With HSE06@PBE, we obtain for MgCd₂Te₃ (space group P3m1, no. 156) a calculated energy gap of 1.90 eV.

With LDA, we obtain for BeZn₃S₄ (space group P3m1, no. 156) a directionally averaged hole effective mass (harmonic mean) of 0.470 m_0.

With optB88-vdW, we obtain for antiperovskite La3InN (space group Pm-3m) (-1% biaxial strain in the (001) plane) an electronic density of states near the Fermi level (within about 0.2 eV) of 0.480 states/eV per atom, a total energy per atom referenced to zero strain of 2.563 meV per atom and an average of the two in-plane principal stresses (tension taken as positive) of -1.527 GPa.

Calculations on a sheet of GaS with PET-OMat-S (machine-learned potential) yield an E_f of -0.65 eV per atom.

With PBE, we obtain for 4H-SiC ((0001)-plane biaxial strain: +2%) a calculated energy gap of 2.12 eV. In the lab, unstrained SiC (4H, P63mc) shows a band gap of 3.1 eV (298 K).

With PBE+D3(BJ), we obtain for ordered Sn₀.₅Ge₀.₅SSe (space group Pm, no. 6) (+0.8% [001] uniaxial strain) (remark: without LO-TO splitting) a top zone-centre optical mode of 326 1/cm.

Calculations on KLaHf₂O₆ (space group P4/mmm, no. 123) with PBEsol yield an electron effective mass of 0.56 m_0.

With HSE06+D3(BJ), we obtain for tetragonal GeO₂ (+2% [100] uniaxial strain) a calculated direct band gap of 3.510 eV. In experiments on unstrained GeO2 (rutile, P42/mnm), the band gap is 4.68 eV.

Calculations on ordered Ga₀.₅Al₀.₅As₀.₅Sb₀.₅ (space group R3m, no. 160) (shear strain of +3% between the [1-100] and [11-20] directions) with HSE06@PBE yield a calculated energy gap of 0.90 eV.

Calculations on W2MoReS8 (space group P3m1) with r2SCAN+rVV10 (remark: doubtful: it includes the strain energy of another functional's geometry) yield an E_f of -0.84 eV per atom.

With Stillinger-Weber (force field), we obtain for ordered HgS₀.₅Se₀.₅ (space group P3m1, no. 156) a volume per atom of 26.6 Å3/atom.

Calculations on TiWCP (space group R3m, no. 160) (ε_biax = +3.6% in the (10-10) plane, all other strains zero) with PBE yield an electronic density of states near the Fermi level (within about 0.2 eV) of 0.594 states/eV per atom and an avg. Fermi velocity v_F of 3.521 10⁵ m/s.

With SCAN, we obtain for Ni₃TeO₆ (space group R3, no. 146) (remark: doubtful: it includes the strain energy of another functional's geometry) an E_f of -1.32 eV per atom. Experiment gives it a formation enthalpy of -1265 kJ/mol, or -1.311 eV/atom (powder, 298 K, transpiration vapour pressure).

With PBEsol, we obtain for NaH₂N (space group I-4, no. 82) (2 GPa) a volume per atom of 10.9 Å3/atom. Measurements on NaH2N (Fddd) at ambient pressure find a volume of 11.79 Å³/atom (diffraction).

Calculations on MgZnO2 (space group P-4m2) with GW (G0W0@PBE) yield a calculated energy gap of 3.76 eV. Experimentally, Mg0.5Zn0.5O (alloy) has a band gap of 4.5 eV (film, metastable solid solution).

With PBEsol, we obtain for Nb₂CN (space group R-3m, no. 166) (ε_biax = -2.25% in the (0001) plane, all other strains zero) (remark: doubtful) a total energy per atom referenced to zero strain of 27.05 meV per atom.

Calculations on SrPbNb₂O₆ (space group P4/mmm, no. 123) with PBE yield an E_f of -2.44 eV per atom.

With SevenNet-l3i5 (machine-learned potential), we obtain for ordered Ta₀.₅Nb₀.₅Sb (space group Imm2, no. 44) (remark: doubtful: it relaxed to a cell whose proportions differ from the given one's by over 8%) an E_f of -0.04 eV per atom.

Calculations on LaNiIn₃ (space group Pm-3m, no. 221) with PBE yield an E_f of -0.33 eV per atom.

Calculations on Al₂GeO₅ (space group Pnma, no. 62) (in the Al₂SiO₅ lattice) with PBEsol yield a nearest-neighbor distance averaged over all atoms of 1.739 Å and an average of the 4 shortest interatomic distances from the Ge site of 1.736 Å.

With PBEsol, we obtain for CoPdO2 (space group R-3m) (on the lattice of CoNiO2) a calculated energy gap of 0.00 eV. In experiments on unstrained CoPdO2 (R-3m), the band gap is 0 eV (a metal, no gap).

Calculations on ordered Mg₀.₅Zn₀.₅SnO₃ (space group R3, no. 146) with SevenNet-0 (machine-learned potential) yield a bulk modulus K of 143 GPa.

Calculations on rock-salt LaN (space group Fm-3m) with PET-MAD-S 1.6 (machine-learned potential) yield a polycrystalline shear modulus in the Voigt-Reuss-Hill approximation of 76.35 GPa, a Young's modulus (Voigt–Reuss–Hill average) of 193.0 GPa, an elastic stiffness c11 of 252.9 GPa, an elastic stiffness c12 of 77.69 GPa, an elastic stiffness c44 of 69.64 GPa and a Poisson's ratio (Hill) of 0.264.

With PBE, we obtain for a sheet of ordered Mo₀.₂₅W₀.₇₅Te₂ an electron effective mass of 0.46 m_0.

With B3LYP, we obtain for ordered Na₀.₅Li₀.₅C (space group Imm2, no. 44) ((010)-plane biaxial strain: +3%) a calculated energy gap of 5.25 eV.

Calculations on ordered GeS₀.₅Se₀.₅ (space group Pmn2₁, no. 31) with rev-vdW-DF2 yield a directionally averaged hole effective mass (harmonic mean) of 0.301 m_0.

Calculations on Sr₂SnTiO₆ (space group Fm-3m, no. 225) (15 GPa) with PBE yield a volume per atom of 12.0 Å3/atom.

With PBE, we obtain for hcp Re (space group P6₃/mmc, no. 194) an elastic stiffness c33 of 678.8 GPa, an elastic stiffness c44 of 163.2 GPa, a Poisson's ratio (Hill) of 0.295, an isotropic aggregate V_P of 5.418 km s⁻¹, a v_t (polycrystal) of 2.924 km s⁻¹ and a Θ_D (elastic) of 395.5 K. As measured, Re (P63/mmc) has a C33 of 682.7 GPa (single crystal, 298 K, adiabatic), a C44 of 162.5 GPa (single crystal, 298 K), a Poisson's ratio of 0.26 (hcp), a longitudinal speed of sound of 5.3 km/s, a transverse speed of sound of 2.89 km/s (polycrystal) and a Debye temperature of 415 K (calorimetric, low-temperature specific heat).

Calculations on Y₂InN₃ (space group P-3m1, no. 164) with PBEsol yield a lowest optical phonon frequency at Γ (imaginary shown as negative) of 95.28 1/cm, an ε_∞ (isotropic average) of 9.154 and an orientationally averaged refractive index in the long-wavelength limit of 3.026.

Calculations on ordered YIn₀.₅Ga₀.₅O₃ (space group P-6m2, no. 187) ((10-10)-plane biaxial strain: -0.5%) with PBEsol yield a volume per atom of 13.1 Å3/atom.

With GW (G0W0@PBE), we obtain for CsBr (space group Pm-3m) (on the lattice of TlBr) a calculated energy gap of 6.28 eV. Experiment gives unstrained CsBr (CsCl type, Pm-3m) a band gap of 7.3 eV (mostly low-temperature values).

Calculations on GaP (space group R-3m, no. 166) (4 GPa) with r2SCAN+D3(BJ) yield an electron effective mass of 0.29 m_0. Experimentally, GaP (F-43m) has an electron mass of 0.25 m_e (n-type, cyclotron mass, B along [100], pulsed-field cyclotron resonance).